Calculated properties

| crystal | symmetry | system | method | remark | result | experimental value |
|---|---|---|---|---|---|---|
| Ti4S4Te3Se | P3m1 | - | DFT (LDA) | doubtful: it includes the strain energy of another functional's geometry | ΔH_mix relative to TiSSe (P3m1) and TiSTe (P3m1) -0.848 meV per atom | - |
| FeNiP | P-62m | - | DFT (LDA) | - | average DOS within approximately ±0.4 eV of the Fermi level 0.722 states/eV per atom; spin polarisation in the vicinity of the Fermi level -50.40 %; largest single-site spin moment (m_max) 1.581 Bohr magnetons | - |
| NbSn2S4Se2 | Cm | isolated sheet, 2-layer slab | PBE+D3(BJ) | - | cleavage energy Ecl 0.4 J/m^2 | - |
| CdCoO2 (10-10) | R-3m | 4.4 Å slab | DFT-PBEsol | - | ⟨dNN⟩ 1.966 Å; extent of the slab's atomic coordinates along the surface normal 3.872 Å; minimum interatomic distance 1.797 Å | - |
| HfZr2CN2 | P-3m1 | silicon substituting for carbon (SiC), 1 out of 4 | DFT-r2SCAN | - | cell length a 3.305 Å; c-axis length 8.094 Å; mean dopant–neighbour distance over the 6 closest atoms 2.455 Å; change in cell volume per atom 4.159 % | - |
| TaNbC2 | P4/mmm | - | revPBE | - | average DOS within approximately ±0.4 eV of the Fermi level 0.347 states/eV per atom; ΔH_mix relative to TaC (Fm-3m) and NbC (Fm-3m) -1.926 meV per atom | - |
| MgSnZn6O8 | Cm | - | DFT-r2SCAN | - | enthalpy of formation -1.7 eV/atom | - |
| In6AlBN2P6 | Imm2 | - | DFT-r2SCAN | - | V/N 20 Å3/atom | - |
| TiSSe | R3m | isolated sheet, 3-layer slab | PBE+D3(BJ) | - | cleavage energy Ecl 0.6 J/m^2 | - |
| MnBi2Te4 | - | isolated sheet, in-plane strain εxx = εyy = +0.8% | WC | - | largest single-site spin moment (m_max) 4.477 Bohr magnetons | - |
| hexagonal perovskite RbNiCl3 | - | neutral missing chlorine atom (VCl), supercell size: 30 atoms | DFT-PBE | - | net μ_spin per cell 11 Bohr magnetons; largest single-site spin moment (m_max) 1.456 Bohr magnetons | - |
| BN | P-6m2 | - | rev-vdW-DF2 | - | V/N 9 Å3/atom | BN (F-43m): volume 5.91 Å³/atom (diffraction) |